## Ca4MgHg5 (space group P4/mmm)
r2SCAN, for the best-conducting or the mean polarisation results
energy of the lowest plasmon for the best-conducting or the mean polarisation: 7.21 eV

## Zr(CN2)2 (space group C2/c)
r2SCAN+rVV10 results
volume: 15.1 Å³/atom

## K2TeOF4 (space group C2/c)
r2SCAN meta-GGA results
net moment: 0.00 μB/atom

## BaAcTe4 (space group P4mm)
r2SCAN+rVV10, from the Fermi surface results
mean plasma frequency: 4.12 eV

## β-strontium bromide (space group Fm-3m)
HSE06 hybrid DFT results
theoretical band gap: 5.32 eV

## B2 MgTl (space group Pm-3m)
PBEsol, at 300 K with vibrations results
volume at 300 K with vibrations by PBEsol: 24.38 Å³ per atom
lab value: volume 23.88 Å³/atom (diffraction)

## NaTiTaS4 (space group P2/m)
r2SCAN meta-GGA results
density: 4.43 g/cm³
energy above competing phases: 60 meV/atom
cohesive energy: 5.07 eV/atom
states at Fermi level: 0.48 per eV per atom

## antifluorite lithium oxide
r2SCAN meta-GGA results
density: 2.08 g/cm³
energy above competing phases: -734 meV/atom
cohesive energy: 3.98 eV/atom
lab value: density 2.013 g/cm³ (CaF2 type), cohesive energy 4.01 eV per atom (heats of formation)

## BaIr2P2 (space group I4/mmm)
phonons alone in r2SCAN, at 300 K results
mean free path of electrons at 300 K in r2SCAN: 4.4 nm

## KLuZn2Ge2 (space group P-3m1)
r2SCAN meta-GGA results
spin polarisation of the current, negative for the minority spin: 0.0 %
lowest plasma frequency of any direction: 0.55 eV
highest plasma frequency of any direction: 2.65 eV
resistivity times mean free path: 59.6 10⁻¹⁶ Ω m²
resistivity times mean free path, along the best axis: 42.2 10⁻¹⁶ Ω m²
resistivity times mean free path, along the worst axis: 339.5 10⁻¹⁶ Ω m²

## K4MgZnO4 (space group I222)
HSE06 hybrid DFT results
theoretical least direct gap: 4.06 eV
density: 3.04 g/cm³

## BiPoI (space group P-3m1)
r2SCAN+rVV10 results
volume: 39.5 Å³/atom